Simulation summary

hexagonal NaMo3Se3 (space group P63/m, no. 176), (0001) face, film 11.2 angstroms in thickness; PBEsol; surface energy per unit area: 1.08 J m⁻²
2H-SiC (space group P63mc, no. 186), neutral missing Si atom, C-rich limit, 48-atom supercell; PET-OMat-S (machine-learned potential); defect formation enthalpy ΔH_f: 7.18 eV
3R-MoSSe (space group R3m), sheet, 4 layers; LDA (remark: doubtful); ionization potential: 5.81 eV
3R-NbS2; PBE+D3(BJ); lattice constant a: 3.299 angstrom; cell parameter along the c axis: 17.63 angstrom; density: 4.709 g/cc; mean distance to the closest neighbouring atom: 2.463 angstrom; average layer-to-layer distance: 5.876 angstrom; vs experimental value: a = 3.33, c = 17.81 Å (3R), density = 4.4 g/cm³ (rhombohedral, 298 K)
orthorhombic CdSb (space group Pbca, no. 61); PBEsol; atomic volume: 28.4 Å3/atom; vs experimental value: volume = 28.46 Å³/atom (diffraction)
NbSi2, thin (0001)-oriented layer, ~13 Å thick; SCAN; near-Fermi-level density of states (DOS, window half-width ≈ 0.2 eV): 0.635 states/eV per atom
cubic NbIr3 (space group Pm-3m, no. 221); PW91 (remark: doubtful: it includes the strain energy of another functional's geometry); ΔH_f: -0.63 eV/atom
tetragonal LaSn2Pb (space group P4/mmm, no. 123); PET-OMAD-S (machine-learned potential); S-wave velocity of the polycrystalline material: 1.309 km/s; Debye temperature from elastic wave velocities: 145.4 K